DFT results

TaCaO3 (No. 74); r2SCAN+rVV10; volume 12.2 Å³/atom
AlCu3 (No. 139); r²SCAN; volume 12.1 Å³/atom
WCu2Ni (Pmmm); LDA; volume 11.9 Å³/atom
Pd2RuCoSi2 (No. 115); r²SCAN; volume 13.6 Å³/atom
YFeSi (P4/nmm); r²SCAN; volume 17.6 Å³/atom
MgHg3Se2Te2 (Cmm2); PBEsol; volume 31.1 Å³/atom
Bi2S2Se (No. 160); LDA; volume 25.4 Å³/atom
TiTe3 (P21/m); HSE06+D3(BJ); volume 24.7 Å³/atom
Ga3Rh3W2VTi3 (No. 44); MACE-MPA-0 (machine-learned potential) (remark: not the ground state); volume 14.6 Å³/atom
ZnCu2Cl4 (No. 121); PBEsol; volume 21.0 Å³/atom
NiZnK4Se4 (No. 12); SevenNet-l3i5 (machine-learned potential); volume 27.8 Å³/atom
PbSnO3 (Cmcm); N12; volume 14.0 Å³/atom; vs measured: PbSnO3 (Fd-3m): volume = 15.39 Å³/atom (diffraction)
SnSi2Ge4C (No. 6); r²SCAN; volume 20.2 Å³/atom
RuAlCl6 (R-3m), +1% uniaxial strain along [0001]; rVV10 (remark: not the ground state); volume 30.3 Å³/atom
AlGa2AsSb2 (No. 119), uniaxially strained by -3% along [110]; PBEsol; volume 21.0 Å³/atom
gallium vanadate (GaVO4) (No. 63); r2SCAN+D3(BJ); volume 11.3 Å³/atom
Zr2S3Te (No. 156); r2SCAN+rVV10; volume 24.8 Å³/atom
cubic perovskite MoBaO3 (No. 221), uniaxially strained by -0.5% along [001]; PET-OMat-S (machine-learned potential); volume 14.1 Å³/atom
SrMg2P2 (P-3m1); r²SCAN; volume 23.2 Å³/atom
Gd3AlO (P-4m2); r²SCAN; volume 21.9 Å³/atom
Rh3Ru (No. 47); optB86b-vdW; volume 13.7 Å³/atom
tetragonal copper cadmium germanium selenide; LDA; volume 22.1 Å³/atom
CrCu2S4 (No. 121); r2SCAN+rVV10; volume 19.3 Å³/atom
MoW4Nb (No. 12), at 2 GPa; PBEsol; volume 15.8 Å³/atom
ZnRh2Ir (No. 119); SevenNet-0 (machine-learned potential); volume 14.2 Å³/atom
silver zinc tin sulfide (Ag2ZnSnS4) (No. 121); vdW-DF-C09; volume 22.8 Å³/atom
Zr2N2O (I4/mmm); PBEsol+U; volume 17.6 Å³/atom
AlLa2SrC (No. 123); OFR2; volume 28.2 Å³/atom
platinum diselenide (PtSe2) (No. 166), at 0.5 GPa; r2SCAN+D3(BJ); volume 22.2 Å³/atom; vs measured: PtSe2 (P-3m1) at ambient pressure: volume = 20.18 Å³/atom (diffraction)
Ta2CSn (No. 166); vdW-DF2; volume 17.1 Å³/atom
strontium gallate (SrGa2O4) (No. 11); SevenNet-0 (machine-learned potential); volume 12.6 Å³/atom; vs measured: SrGa2O4 (P21/c): volume = 14.42 Å³/atom (diffraction)
wurtzite indium(III) arsenide, biaxially strained by -1.5% in the (0001) plane; LDA; volume 26.7 Å³/atom; vs measured: unstrained InAs (F-43m): volume = 27.79 Å³/atom (diffraction)